Calculated properties

Task: estimate the PET-OMAD-S (machine-learned potential) result for cubic Ta₇W (space group Im3̄m).
Answer: Voigt–Reuss–Hill shear modulus 24.75 GPa, isotropic Young's modulus in the Voigt–Reuss–Hill (VRH) scheme 71.11 GPa, second-order elastic constant C11 211.5 GPa, second-order elastic constant C12 174.8 GPa, second-order elastic constant C44 30.27 GPa and largest normal-mode wavenumber at the simulation cell's Brillouin-zone center 177.6 cm^-1

Q: What does DFT (PBEsol) give for zinc-blende ZnS (space group F4̄3m)?
A: The Voigt–Reuss–Hill shear modulus is 34.55 GPa, the isotropic Young's modulus in the Voigt–Reuss–Hill (VRH) scheme is 90.60 GPa, the second-order elastic constant C11 is 107.8 GPa, the second-order elastic constant C12 is 66.07 GPa and the second-order elastic constant C44 is 48.40 GPa.
As measured, it has a shear modulus of 31.2 GPa (β), a Young's modulus of 74 GPa (polycrystal, standard CVD), a C11 of 98.1 GPa (zinc blende), a C12 of 65.3 GPa (cubic, 293 K) and a C44 of 43.6 GPa (cubic, single crystal).

Q: What does MACE-MPA-0 (machine-learned potential) give for tetragonal Ga₂AlAs₂Sb (space group I4̄m2)?
A: The Voigt–Reuss–Hill shear modulus is 29.12 GPa, the isotropic Young's modulus in the Voigt–Reuss–Hill (VRH) scheme is 74.95 GPa, the second-order elastic constant C11 is 102.1 GPa, the second-order elastic constant C12 is 21.19 GPa, the second-order elastic constant C13 is 48.31 GPa and the second-order elastic constant C33 is 90.26 GPa.

Q: What does PET-OMat-S+D3(BJ) (machine-learned potential) give for Mg3HgSe4 (space group P-43m)?
A: The Voigt–Reuss–Hill shear modulus is 13.50 GPa, the isotropic Young's modulus in the Voigt–Reuss–Hill (VRH) scheme is 37.12 GPa, the second-order elastic constant C11 is 59.50 GPa, the second-order elastic constant C12 is 44.50 GPa, the second-order elastic constant C44 is 20.00 GPa and the ν_VRH is 0.375.

Task: estimate the PET-OMAD-S (machine-learned potential) result for tetragonal TiAgAl₂ (space group P4/mmm).
Answer: Voigt–Reuss–Hill shear modulus 51.40 GPa, isotropic Young's modulus in the Voigt–Reuss–Hill (VRH) scheme 133.1 GPa, second-order elastic constant C11 161.7 GPa, second-order elastic constant C12 79.72 GPa, second-order elastic constant C13 89.99 GPa and second-order elastic constant C33 133.2 GPa

Task: estimate the DFT (PBEsol) result for In2GaPAs2 (space group I-4m2).
Answer: Voigt–Reuss–Hill shear modulus 32.42 GPa, isotropic Young's modulus in the Voigt–Reuss–Hill (VRH) scheme 82.96 GPa, second-order elastic constant C11 111.5 GPa, second-order elastic constant C12 27.50 GPa, second-order elastic constant C13 48.23 GPa and second-order elastic constant C33 92.88 GPa

Q: What does PET-MAD-S 1.6 (machine-learned potential) give for trigonal TiHfCAs (space group P3m1)?
A: The Voigt–Reuss–Hill shear modulus is 82.46 GPa, the isotropic Young's modulus in the Voigt–Reuss–Hill (VRH) scheme is 208.4 GPa, the second-order elastic constant C11 is 245.0 GPa, the second-order elastic constant C12 is 62.68 GPa, the second-order elastic constant C13 is 105.9 GPa and the second-order elastic constant C33 is 304.3 GPa.

Q: What does DFT (PBEsol) give for rhombohedral ZnGeN₂ (space group R3m)?
A: The Voigt–Reuss–Hill shear modulus is 79.27 GPa, the isotropic Young's modulus in the Voigt–Reuss–Hill (VRH) scheme is 204.9 GPa, the second-order elastic constant C11 is 290.3 GPa, the second-order elastic constant C12 is 117.3 GPa, the second-order elastic constant C13 is 85.75 GPa and the second-order elastic constant C33 is 320.0 GPa.

Q: What does MACE-MPA-0 (machine-learned potential) give for hexagonal LaI (space group P6₃/mmc)?
A: The Voigt–Reuss–Hill shear modulus is 29.88 GPa, the isotropic Young's modulus in the Voigt–Reuss–Hill (VRH) scheme is 74.42 GPa, the second-order elastic constant C11 is 84.82 GPa, the second-order elastic constant C12 is 37.55 GPa, the second-order elastic constant C13 is 28.43 GPa and the second-order elastic constant C33 is 81.13 GPa.

Task: estimate the DFT (PBEsol) result for orthorhombic VTaN₂ (space group Imm2).
Answer: Voigt–Reuss–Hill shear modulus 253.7 GPa, isotropic Young's modulus in the Voigt–Reuss–Hill (VRH) scheme 614.9 GPa, ν_VRH 0.212, isotropic aggregate VP 7.848 km s⁻¹, speed of sound (shear waves, polycrystal) 4.746 km s⁻¹ and Debye temperature from elastic wave velocities 735.5 K

Q: What does DFT (PBEsol) give for alpha-LiGaO₂?
A: The Voigt–Reuss–Hill shear modulus is 82.22 GPa, the isotropic Young's modulus in the Voigt–Reuss–Hill (VRH) scheme is 204.9 GPa, the second-order elastic constant C11 is 336.6 GPa, the second-order elastic constant C12 is 99.50 GPa and the second-order elastic constant C13 is 43.22 GPa.

Task: estimate the PET-MAD-S 1.6 (machine-learned potential) result for trigonal RuIrAgCu (space group P3m1).
Answer: Voigt–Reuss–Hill shear modulus 86.89 GPa, isotropic Young's modulus in the Voigt–Reuss–Hill (VRH) scheme 225.2 GPa, second-order elastic constant C11 377.2 GPa, second-order elastic constant C12 137.1 GPa, second-order elastic constant C13 87.90 GPa and second-order elastic constant C33 297.9 GPa

Q: What does DFT (PBEsol) give for MgGeN2 (space group P3m1) (-1.5% biaxial strain in the (0001) plane)?
A: The Voigt–Reuss–Hill shear modulus is 72.73 GPa, the isotropic Young's modulus in the Voigt–Reuss–Hill (VRH) scheme is 188.2 GPa, the second-order elastic constant C11 is 277.0 GPa, the second-order elastic constant C12 is 112.0 GPa and the second-order elastic constant C13 is 72.11 GPa.

Q: What does DFT (PBEsol) give for rhombohedral ordered Ga₀.₅Al₀.₅N (space group R3̄m)?
A: The Voigt–Reuss–Hill shear modulus is 178.3 GPa, the isotropic Young's modulus in the Voigt–Reuss–Hill (VRH) scheme is 431.6 GPa, the second-order elastic constant C11 is 543.4 GPa, the second-order elastic constant C12 is 123.1 GPa and the second-order elastic constant C13 is 78.31 GPa.

Q: What does DFT (PBEsol) give for dolomite-type Mg₀.₅Cd₀.₅CO₃?
A: The Voigt–Reuss–Hill shear modulus is 49.36 GPa, the isotropic Young's modulus in the Voigt–Reuss–Hill (VRH) scheme is 128.7 GPa, the largest normal-mode wavenumber at the simulation cell's Brillouin-zone center is 1422 cm^-1, the alloy formation enthalpy from the R3̄c parent compounds CdCO₃ and MgCO₃ is -6.362 meV atom⁻¹, the ν_VRH is 0.303 and the isotropic aggregate VP is 6.501 km s⁻¹.

Task: estimate the PET-OMAD-S (machine-learned potential) result for orthorhombic CdS (space group Cmc2₁).
Answer: Voigt–Reuss–Hill shear modulus 16.58 GPa, isotropic Young's modulus in the Voigt–Reuss–Hill (VRH) scheme 45.57 GPa, ν_VRH 0.374, isotropic aggregate VP 4.120 km s⁻¹, speed of sound (shear waves, polycrystal) 1.850 km s⁻¹ and Debye temperature from elastic wave velocities 213.2 K
Experimentally, CdS (P63mc) has a shear modulus of 15 GPa, a Poisson's ratio of 0.38 and a longitudinal speed of sound of 4.5 km/s (300 K). Experimentally, CdS (hexagonal, P63mc) has a Young's modulus of 42 GPa (293 K, polycrystal average from single-crystal data). Experimentally, CdS (hexagonal, point group 6mm, P63mc) has a transverse speed of sound of 1800 m/s, or 1.8 km/s (single crystal, shear mode). Experimentally, CdS (wurtzite, P63mc) has a Debye temperature of 215 K (calorimetric, low-temperature limit).

Task: estimate the PET-OMAD-S (machine-learned potential) result for cubic HgF₂.
Answer: Voigt–Reuss–Hill shear modulus 6.97 GPa, isotropic Young's modulus in the Voigt–Reuss–Hill (VRH) scheme 20.46 GPa, second-order elastic constant C11 143.8 GPa, second-order elastic constant C12 85.25 GPa, second-order elastic constant C44 1.00 GPa and ν_VRH 0.467

Task: estimate the DFT (PBEsol) result for tetragonal Al₃NAs₂ (space group I4̄m2).
Answer: Voigt–Reuss–Hill shear modulus 46.53 GPa, isotropic Young's modulus in the Voigt–Reuss–Hill (VRH) scheme 120.0 GPa, second-order elastic constant C11 179.3 GPa, second-order elastic constant C12 56.29 GPa and second-order elastic constant C13 72.80 GPa

Q: What does PET-OMAD-S (machine-learned potential) give for AgAl3 (space group Cmmm)?
A: The Voigt–Reuss–Hill shear modulus is 30.25 GPa, the isotropic Young's modulus in the Voigt–Reuss–Hill (VRH) scheme is 81.49 GPa, the ν_VRH is 0.347, the isotropic aggregate VP is 5.181 km s⁻¹, the speed of sound (shear waves, polycrystal) is 2.507 km s⁻¹ and the Debye temperature from elastic wave velocities is 330.9 K.

Task: estimate the PET-OMAD-S (machine-learned potential) result for trigonal B₃AlP₄ (space group P3m1).
Answer: Voigt–Reuss–Hill shear modulus 84.98 GPa, isotropic Young's modulus in the Voigt–Reuss–Hill (VRH) scheme 208.6 GPa, second-order elastic constant C11 226.7 GPa, second-order elastic constant C12 61.45 GPa, second-order elastic constant C13 61.14 GPa and second-order elastic constant C33 347.6 GPa

Task: estimate the PET-OMAD-S (machine-learned potential) result for rhombohedral PbCdSe₂ (space group R3̄m).
Answer: Voigt–Reuss–Hill shear modulus 23.96 GPa, isotropic Young's modulus in the Voigt–Reuss–Hill (VRH) scheme 63.07 GPa, second-order elastic constant C11 85.02 GPa, second-order elastic constant C12 40.99 GPa, second-order elastic constant C13 43.40 GPa and second-order elastic constant C33 88.60 GPa

Q: What does DFT (PBEsol) give for AlSb?
A: The Voigt–Reuss–Hill shear modulus is 28.80 GPa, the isotropic Young's modulus in the Voigt–Reuss–Hill (VRH) scheme is 73.34 GPa, the second-order elastic constant C11 is 80.58 GPa, the second-order elastic constant C12 is 40.62 GPa, the second-order elastic constant C44 is 36.80 GPa and the ν_VRH is 0.273.
In experiments on it, the shear modulus is 31.1 GPa (zincblende, isotropic polycrystal average), the Young's modulus is 79.4 GPa (zincblende, isotropic polycrystal average), the C11 is 89.39 GPa (sphalerite, 300 K, ultrasonic wave propagation), the C12 is 43.4 GPa (single crystal, 300 K), the C44 is 41.55 GPa (sphalerite, 300 K, ultrasonic wave propagation) and the Poisson's ratio is 0.26 (polycrystal, 298 K).

Task: estimate the DFT (PBEsol) result for GaSb (-0.75% biaxial strain parallel to (110)).
Answer: Voigt–Reuss–Hill shear modulus 31.37 GPa, isotropic Young's modulus in the Voigt–Reuss–Hill (VRH) scheme 79.06 GPa, energy relative to the unstrained structure 1.269 meV atom⁻¹, ν_VRH 0.260, isotropic aggregate VP 4.138 km s⁻¹ and speed of sound (shear waves, polycrystal) 2.357 km s⁻¹
Experiment gives unstrained GaSb (F-43m) a shear modulus of 34.2 GPa (isotropic average of measured elastic constants), a Poisson's ratio of 0.248 (isotropic average of measured elastic constants), a longitudinal speed of sound of 4.3 km/s and a transverse speed of sound of 2.52 km/s. Experiment gives unstrained GaSb (sphalerite, F-43m) a Young's modulus of 76 GPa.

Task: estimate the MACE-MPA-0 (machine-learned potential) result for VAlN2 (space group P-4m2).
Answer: Voigt–Reuss–Hill shear modulus 41.97 GPa, isotropic Young's modulus in the Voigt–Reuss–Hill (VRH) scheme 115.5 GPa, second-order elastic constant C11 213.7 GPa, second-order elastic constant C12 111.3 GPa, second-order elastic constant C13 127.9 GPa and second-order elastic constant C33 238.0 GPa

Q: What does DFT (PBEsol) give for w-BN (-2.4% biaxial strain parallel to (101̄0))?
A: The Voigt–Reuss–Hill shear modulus is 417.8 GPa, the isotropic Young's modulus in the Voigt–Reuss–Hill (VRH) scheme is 957.4 GPa, the energy relative to the unstrained structure is 23.37 meV atom⁻¹, the mean in-plane stress (negative in compression) is -27.61 GPa and the ν_VRH is 0.146.
Experiment gives BN (F-43m) a Poisson's ratio of 0.12 (single crystal, dense-aggregate value from single-crystal elastic constants). Experiment gives unstrained BN (cubic, F-43m) a shear modulus of 405 GPa (polycrystal, 298 K, binderless sintered, grain size 2-12 um). Experiment gives unstrained BN (h-BN, P63/mmc) a Young's modulus of 84 GPa (ceramic, 298 K).

Task: estimate the PET-OMAD-S (machine-learned potential) result for rhombohedral BaHgO₂ (space group R3̄m).
Answer: Voigt–Reuss–Hill shear modulus 12.93 GPa, isotropic Young's modulus in the Voigt–Reuss–Hill (VRH) scheme 35.71 GPa, second-order elastic constant C11 60.96 GPa, second-order elastic constant C12 30.01 GPa, second-order elastic constant C13 42.17 GPa and second-order elastic constant C33 136.2 GPa

Task: estimate the PET-OMAD-S (machine-learned potential) result for cubic ScTi₃Ru₄ (space group Im3̄m).
Answer: Voigt–Reuss–Hill shear modulus 90.14 GPa, isotropic Young's modulus in the Voigt–Reuss–Hill (VRH) scheme 233.5 GPa, largest normal-mode wavenumber at the simulation cell's Brillouin-zone center 310.1 cm^-1, alloy formation enthalpy from the Pm3̄m parent compounds ScRu and TiRu -12.91 meV atom⁻¹, ν_VRH 0.295 and isotropic aggregate VP 6.038 km s⁻¹

Task: estimate the DFT (PBEsol) result for rhombohedral ordered ZnS₀.₅Te₀.₅ (space group R3m) (-0.5% [0001] uniaxial strain).
Answer: Voigt–Reuss–Hill shear modulus 27.43 GPa, isotropic Young's modulus in the Voigt–Reuss–Hill (VRH) scheme 71.63 GPa, second-order elastic constant C11 103.0 GPa, second-order elastic constant C12 40.30 GPa and second-order elastic constant C13 37.62 GPa

Task: estimate the PET-MAD-S 1.6 (machine-learned potential) result for Ga3BP4 (space group P-43m).
Answer: Voigt–Reuss–Hill shear modulus 66.04 GPa, isotropic Young's modulus in the Voigt–Reuss–Hill (VRH) scheme 160.9 GPa, largest normal-mode wavenumber at the simulation cell's Brillouin-zone center 573.1 cm^-1, alloy formation enthalpy from the F4̄3m parent compounds BP and GaP 137.6 meV atom⁻¹, ν_VRH 0.218 and Vickers hardness HV from an empirical formula 9.972 GPa

Q: What does PET-OMat-S (machine-learned potential) give for rhombohedral TaGeC₂ (space group R3m)?
A: The Voigt–Reuss–Hill shear modulus is 79.22 GPa, the isotropic Young's modulus in the Voigt–Reuss–Hill (VRH) scheme is 205.3 GPa, the second-order elastic constant C11 is 309.7 GPa, the second-order elastic constant C12 is 97.36 GPa, the second-order elastic constant C13 is 89.81 GPa and the second-order elastic constant C33 is 335.1 GPa.

Task: estimate the DFT (PBEsol) result for tiemannite (HgSe).
Answer: Voigt–Reuss–Hill shear modulus 14.20 GPa, isotropic Young's modulus in the Voigt–Reuss–Hill (VRH) scheme 39.01 GPa, second-order elastic constant C11 61.34 GPa, second-order elastic constant C12 46.65 GPa, second-order elastic constant C44 22.02 GPa and largest normal-mode wavenumber at the simulation cell's Brillouin-zone center 166.2 cm^-1
Experimentally, HgSe (F-43m) has a shear modulus of 14.8 GPa (isotropic average of measured elastic constants), a C11 of 62.2 GPa (zinc blende, 292 K, ultrasound), a C12 of 46.4 GPa (ultrasonic) and a C44 of 22.7 GPa (zinc blende, 292 K, ultrasound).

Task: estimate the DFT (PBEsol) result for monoclinic ordered Ta₀.₂₅Nb₀.₇₅P (space group C2).
Answer: Voigt–Reuss–Hill shear modulus 120.6 GPa, isotropic Young's modulus in the Voigt–Reuss–Hill (VRH) scheme 303.2 GPa, largest normal-mode wavenumber at the simulation cell's Brillouin-zone center 414.4 cm^-1, alloy formation enthalpy from the I41md parent compounds NbP and TaP -1.057 meV atom⁻¹, ν_VRH 0.257 and isotropic aggregate VP 6.873 km s⁻¹